{"compound": "LuKO2", "space_group": "No. 194", "system": "applied [1-100]–[11-20] shear of +2.25%", "method": "PBEsol", "lowest optical phonon at the zone centre (negative if imaginary) [cm⁻¹]": 41.16}
{"compound": "Sr2AgLiAs2", "space_group": "No. 115", "method": "WC", "remark": "doubtful: it includes the strain energy of another functional's geometry", "energy of mixing from LiSrAs and AgSrAs in the P4/nmm structure [meV/atom]": -22.17}
{"compound": "Mg2HfTiO6", "space_group": "R3", "method": "mTASK", "remark": "doubtful", "electron effective mass [m_e]": 3.14}
{"compound": "Mo4RuNb", "space_group": "No. 156", "method": "PBEsol", "bulk modulus [GPa]": 268}
{"compound": "HfSiO4 (hafnium(IV) silicate)", "space_group": "No. 125", "lab value": "HfSiO4 (I41/amd): formation enthalpy -2050 kJ/mol (powder, 298 K, drop solution calorimetry)", "method": "HSE06", "formation energy [eV/atom]": -3.16}
{"compound": "AgMoTiHf", "space_group": "No. 99", "method": "PBEsol", "density of states within about 0.2 eV of the Fermi level [states/eV per atom]": 0.804, "mean Fermi velocity [10⁵ m/s]": 3.734, "shear modulus (Hill average) [GPa]": 45.39, "Young's modulus (Hill average) [GPa]": 123.2, "elastic constant C11 [GPa]": 231.1, "elastic constant C12 [GPa]": 115.9}
{"compound": "Ag4Si", "space_group": "No. 65", "method": "LDA", "formation energy [eV/atom]": 0.11}
{"compound": "Hg5SSeTe3", "space_group": "No. 160", "method": "r²SCAN+D3(BJ)-ATM", "formation energy [eV/atom]": -0.18}
{"compound": "Al2Ga2N3P", "space_group": "No. 25", "method": "HSE06", "remark": "doubtful: it includes the strain energy of another functional's geometry", "formation energy [eV/atom]": -0.72}
{"compound": "TiTa4N5", "space_group": "No. 187", "method": "HSE06", "volume [Å³/atom]": 10.5}
{"compound": "SnMgO2", "space_group": "No. 107", "system": "+0.5% isotropic strain within the (100) plane", "method": "HSE06+D3", "theoretical smallest direct gap [eV]": 3.115}
{"compound": "TaLuC2", "space_group": "No. 166", "method": "r²SCAN+SOC", "formation energy [eV/atom]": -0.82}
{"compound": "ZnLa2Mg", "space_group": "No. 123", "method": "PBEsol", "remark": "without LO-TO splitting", "highest zone-center phonon [cm-1]": 194}
{"compound": "Zr2SSe2Te", "space_group": "No. 156", "method": "rVV10", "remark": "without LO-TO splitting", "highest zone-center phonon [cm-1]": 289}
{"compound": "CaFr2Cl4", "space_group": "No. 139", "method": "r²SCAN", "static dielectric constant": 7.0}
{"compound": "Al3NPAs", "space_group": "No. 44", "system": "-0.5% strain applied along the [010] axis", "method": "PBEsol", "volume [Å³/atom]": 17.0}